PBEsol predicts that a two-dimensional (2D) nanosheet of PbF2 (lead difluoride) has a conduction band minimum below the vacuum level of 3.6 eV.

PBEsol gives Ni3Co3Sn2 (Pmm2) a formation energy of -0.1 eV per atom.

r2SCAN gives SrRuS3 (Imma) (remark: doubtful: it includes the strain energy of another functional's geometry) a formation energy of -1.0 eV per atom.

EAM (force field) predicts that FeCo2Ni (P-6m2) has a Hill-averaged shear modulus GH of 56.62 GPa, an E_VRH of 152.5 GPa, an elastic constant C11 of 247.0 GPa, an elastic constant C12 of 157.4 GPa, an elastic constant C13 of 94.00 GPa and an elastic constant C33 of 306.1 GPa.

PET-OMat-S (machine-learned potential) gives Zn6SSe4Te (P3m1) a lowest zone-center optical phonon frequency (negative if imaginary) of 30.19 cm-1.

PBE0@PBE predicts that a two-dimensional (2D) nanosheet of HfPtSe4 has a conduction band minimum below the vacuum level of 4.4 eV.

PBEsol predicts that Pb5Se2Te3 (C2/m) (-1% biaxial strain in the (001) plane) (remark: doubtful) has a mh* (harmonic average over directions) of 0.101 mₑ.

GFN1-xTB (tight binding) predicts that Ga3PAs2 (P3m1) has an elastic constant C44 of 28.55 GPa, a Poisson's ratio νH in the Hill approximation of 0.277, a calculated Vickers hardness (empirical relation) of 4.821 GPa, a vL (polycrystal) of 4.741 km/s, a transverse sound velocity vt of the polycrystalline aggregate of 2.635 km/s and a ΘD (elastic) of 305.2 K.

PBEsol gives Ga2AlN3 (Cc) a ρ of 5.215 g/cm³, a nearest-neighbor distance averaged over all atoms of 1.909 Å, a cell parameter a of 5.458 Å, a unit-cell parameter b of 9.451 Å, a lattice constant c of 5.459 Å and a β (conventional cell) of 109.5 degrees.

LDA predicts that ScAlN2 (P3m1) (remark: doubtful) has a CBM effective mass of 1.26 mₑ.

MACE-MPA-0 (machine-learned potential) gives InSb3Se6 (R3m) (remark: doubtful: it includes the strain energy of another functional's geometry) a formation energy of -0.3 eV per atom.

PBEsol gives Sr2CrReO6 (Fm-3m) (-3.6% biaxial strain in the (111) plane) (remark: doubtful) a DOS within ~0.2 eV of EF of 0.220 states/eV per atom, a spin polarization near the Fermi level of -95.43 %, a largest single-site spin moment (m_max) of 2.110 μB, an energy relative to the unstrained structure of 32.91 meV atom⁻¹ and a half-trace of the in-plane stress tensor (compression negative) of -12.71 GPa.

MACE-MPA-0 (machine-learned potential) gives ordered InP0.6Sb0.4 (Cm) ((001) in-plane biaxial strain of +2.4%) a volume of 31 A^3/atom.

PET-OMat-S (machine-learned potential) predicts that VPtSi (F-43m) (on the lattice of VCoSi) (remark: without LO-TO splitting) has a highest Γ-point phonon frequency of 413 cm-1.

rev-vdW-DF2 gives ordered Ga0.75Al0.25As (P3m1) (remark: without LO-TO splitting) a highest Γ-point phonon frequency of 358 cm-1.

r2SCAN predicts that Li2AuGa (F-43m) (at 10 GPa) has a cell parameter a of 5.949 Å, a ρ of 8.852 g/cm³, a nearest-neighbor distance averaged over all atoms of 2.576 Å, a minimum distance from Ga to its nearest neighbors of 2.576 Å, a longest Ga–neighbour distance in the first coordination sphere of 2.576 Å and a relative volume variation of -10.45 %. In the lab, Li2AuGa (F-43m) at ambient pressure shows a = 6.188 Å.